Calculated properties

At the hybrid DFT (HSE06) level, Al6Sn5 in R-3c shows a computed smallest direct gap of 0.891 eV and a hole mass (harmonic mean over directions) of 0.097 m_e.
According to hybrid DFT (HSE06), InHBr in C2/m has a computed smallest direct gap of 2.649 eV.
At the B3LYP level, cubic Al1 Rh1 Sr1 Zr1 in #216 shows a computed smallest direct gap of 1.609 eV.
At the r2SCAN+rVV10 level, orthorhombic ordered Hf₀.₅Zr₀.₂₅Ti₀.₂₅O₂ in #35 (+1.2% (001) biaxial strain) shows a computed smallest direct gap of 3.002 eV.
At the LDA (VWN) level, chalcopyrite zinc silicon diphosphide (P = 10 GPa) shows a computed smallest direct gap of 0.988 eV. Experimentally, ZnSiP2 (I-42d) at ambient pressure has a smallest direct gap of 3.03 eV (80 K, thermoreflection).
According to MS-B86bl, monoclinic ordered Ga₀.₂₅Al₀.₇₅P₀.₇₅Sb₀.₂₅ in #8 has a computed smallest direct gap of 0.520 eV.
According to QSGW, trigonal Hf2 P2 Se1 in #164 has a computed smallest direct gap of 1.204 eV.
At the HISS level, monoclinic Be2 F5 Rb1 in #5 (+2.25% [001]/[010] shear strain) shows a computed smallest direct gap of 10.52 eV, an energy relative to the unstrained cell of 0.257 meV/atom and a shear stress of 0.249 GPa.
At the DFT-LDA level, rhombohedral barium hexafluorostannate in #148 shows a computed smallest direct gap of 5.352 eV.
At the DD-r2SCANH level, cubic Ge1 Pt1 Zr1 in #216 (P = 6 GPa) shows a computed smallest direct gap of 2.483 eV.
According to rVV10, HfS3 in P21/m (+1% uniaxial strain along [100]) has a computed smallest direct gap of 1.215 eV. In experiments on HfS3 (monoclinic ZrSe3-type, P21/m), the smallest direct gap is 2.3 eV (nanostructure, UV-vis-NIR absorption).
At the HSE12s level, 4H-carborundum (P = 5 GPa) shows a computed smallest direct gap of 4.464 eV. In the lab, SiC (cubic, F-43m) at ambient pressure shows a smallest direct gap of 6.0 eV (300 K).
According to hybrid DFT (HSE06), orthorhombic Ag1 Ca1 La1 Se1 Te2 in #63 (cell parameters taken from SrLaAgSeTe₂) has a computed smallest direct gap of 1.811 eV.
At the revPBE0+SOC level, CsKAg2Te2 in P-3m1 (on the lattice of CsKNa2Te2) shows a computed smallest direct gap of 1.963 eV.
At the DFT (PBEsol) level, monoclinic Al1 In2 N6 Sc3 in #10 shows a computed smallest direct gap of 0.894 eV.
At the HSE12s level, 2H-molybdenum(IV) telluride in #194 (under uniaxial strain of +1.5% in the [11̄00] direction) shows a computed smallest direct gap of 1.230 eV. In the lab, MoTe2 (P63/mmc) shows a smallest direct gap of 1.06 eV (roughly, as the A exciton's energy, at an unstated temperature, by spectroscopic ellipsometry, on exfoliated multilayer flakes).